{"compound": "TmBiO3", "space_group": "R3c", "method": "PBE0", "remark": "4f levels left out", "calculated energy band gap [eV]": 5.14}
{"compound": "SrTe2", "space_group": "I4/mcm", "method": "r2SCAN+rVV10", "calculated energy band gap [eV]": 0.51}
{"compound": "LiGd₄CuO₈", "space_group": "Cmmm", "method": "hybrid DFT (HSE06)", "calculated energy band gap [eV]": 1.94}
{"compound": "τ-Zr₂Co₂₁B₆", "method": "DFT (r2SCAN)", "calculated energy band gap [eV]": 0.00}
{"compound": "CuHgInTe₃", "space_group": "Cm", "method": "hybrid DFT (HSE06)", "calculated energy band gap [eV]": 0.53}
{"compound": "Rb₂Sn₃O₇", "space_group": "Pnma", "method": "DD-RSH-CAM with spin-orbit coupling", "calculated energy band gap [eV]": 5.13}
{"compound": "rocksalt CdS", "space_group": "Fm3̄m", "method": "hybrid DFT (HSE06)", "calculated energy band gap [eV]": 1.23, "measured": "CdS (phase not stated): band gap = 2.4 eV (bulk macrocrystals)"}
{"compound": "RbUO₃", "space_group": "Pm3̄m", "method": "hybrid DFT (HSE06)", "calculated energy band gap [eV]": 3.73}
{"compound": "BaGaAlO4", "space_group": "C2", "method": "hybrid DFT (HSE06)", "calculated energy band gap [eV]": 5.36}
{"compound": "diopside (CaMgSi2O6)", "space_group": "C2/c", "method": "hybrid DFT (HSE06)", "calculated energy band gap [eV]": 6.96}
{"compound": "ZnBeO₂", "space_group": "I4̄2d", "method": "hybrid DFT (HSE06)", "calculated energy band gap [eV]": 4.55}
{"compound": "CdGaAsS", "space_group": "Pmn2₁", "method": "hybrid DFT (HSE06)", "calculated energy band gap [eV]": 1.49}
{"compound": "SnTe₂", "space_group": "P3̄m1", "method": "HSE06+D3", "calculated energy band gap [eV]": 0.00}
{"compound": "SrCaGe", "space_group": "Pnma", "method": "DFT (r2SCAN)", "calculated energy band gap [eV]": 0.74}
{"compound": "BiSbTeSe2", "space_group": "R3m", "method": "hybrid DFT (HSE06)", "calculated energy band gap [eV]": 0.90, "measured": "BiSbTeSe2 (tetradymite solid solution, R-3m): band gap = 0.3 eV (77 K, scanning tunneling spectroscopy)"}
{"compound": "Hf₂ZrSiO₈", "space_group": "I4̄2m", "method": "hybrid DFT (HSE06)", "calculated energy band gap [eV]": 5.90}